Q: What does PET-OMat-S (machine-learned potential) give for Mn₂AgZn (P4/mmm) (remark: not the ground state)?
A: The elastic constant C44 is 64.78 GPa, the Poisson's ratio (Hill average) is 0.294, the longitudinal speed of sound in a polycrystal is 4.245 km/s, the transverse speed of sound in a polycrystal is 2.294 km/s and the elastic Debye temperature is 308.2 K.

Task: estimate the PET-OMAD-S (machine-learned potential) result for 6H-carborundum (+1.6% (0001) biaxial strain).
Answer: volume 11 Å³/atom
As measured, unstrained SiC (6-layer polytype, P63mc) has a volume of 10.36 Å³/atom (diffraction).

Q: What does r²SCAN give for SnS (stannous sulfide) (P-6m2) (remark: without LO-TO splitting)?
A: The highest zone-center phonon frequency is 110 cm-1.

Task: estimate the r²SCAN result for Ta₂V₃Si (P6₃/mmc) (+3% (0001) biaxial strain).
Answer: lattice constant a 5.069 Å, lattice constant c 8.127 Å, density 9.967 g/cm³, mean distance to the nearest neighbour 2.614 Å, shortest distance from Ta to its first shell of neighbours 2.896 Å and longest distance from Ta to its first shell of neighbours 3.089 Å

Q: What does GGA-PBEsol give for InAlSb₂ (P3m1) (+1.8% shear, axes [11-20] and [0001])?
A: The lowest optical phonon at the zone centre (negative if imaginary) is 35.49 cm⁻¹.

Q: What does PET-OMat-S (machine-learned potential) give for Ni₉Ga₃C (P4/mmm) (-1.5% (001) biaxial strain)?
A: The energy relative to the unstrained cell is 3.743 meV/atom and the mean in-plane stress, positive in tension is -3.638 GPa.

Task: estimate the WC result for Ca₂FeNbO₆ (P4/mmm).
Answer: density of states within about 0.2 eV of the Fermi level 0.278 states/eV per atom, spin polarisation near the Fermi level -38.39 % and largest spin moment on one atom 2.991 μB

Q: What does vdW-DF-cx give for TaRuIrCo (Pmmm) ([010] axis strained uniaxially by +3.6%)?
A: The density of states within about 0.2 eV of the Fermi level is 0.903 states/eV per atom and the mean Fermi velocity is 3.731 10⁵ m/s.

Task: estimate the rSCAN result for Ga₄Al₃Sb₇ (R3m) (remark: doubtful: it includes the strain energy of another functional's geometry).
Answer: formation energy -0.2 eV/atom

Q: What does PET-OMat-S (machine-learned potential) give for IrCo2NiCu4 (P4/mmm)?
A: The elastic constant C44 is 135.2 GPa and the Poisson's ratio (Hill average) is 0.387.

Q: What does GGA-PBEsol give for Hf₃Ru₃BiAsP (P-6) (at a pressure of 2.5 GPa)?
A: The density of states within about 0.2 eV of the Fermi level is 0.448 states/eV per atom.

Task: estimate the r²SCAN result for SnGe₃Te₄ (C2/m) (uniaxial strain ∥ [100]: -3.6%, transverse dimensions constant).
Answer: mean distance to the nearest neighbour 2.949 Å, shortest distance from Ge to its first shell of neighbours 2.919 Å and longest distance from Ge to its first shell of neighbours 3.061 Å